Calculated properties

r²SCAN+rVV10 run on monoclinic C₂H₈CaN₂O₄Te₂ (P2₁/c), pressure: 8 GPa finished: volume per atom = 10.5 Å³ per atom
r²SCAN+D3(BJ) run on monoclinic Sc₂BiSbSe₆ (Cm) finished: volume per atom = 25.9 Å³ per atom
GGA-PBEsol run on tetragonal ordered Cd₀.₄Mg₀.₆Te (I4̄m2) finished: volume per atom = 33.7 Å³ per atom
rev-vdW-DF2 run on tetragonal LiYO₂ (P4/nmm) finished: volume per atom = 12.4 Å³ per atom; vs experimental value: LiYO2 (P21/c): volume 12.87 Å³/atom (diffraction)
PET-OMAD-S (machine-learned potential) run on LiHfRhGe (F-43m) finished: volume per atom = 14.7 Å³ per atom
SevenNet-0 (machine-learned potential) run on Sr2Rh4NiP3 (P-4m2), +2% biaxial strain in the (100) plane finished: volume per atom = 17.2 Å³ per atom
r2SCAN meta-GGA run on tetragonal PtTi₄Al₅ (P4/m) finished: volume per atom = 15.8 Å³ per atom
PET-OMat-S (machine-learned potential) run on orthorhombic ordered Cd₀.₅Hg₀.₅S (Pna2₁), (001) in-plane biaxial strain of -0.75% finished: volume per atom = 26.4 Å³ per atom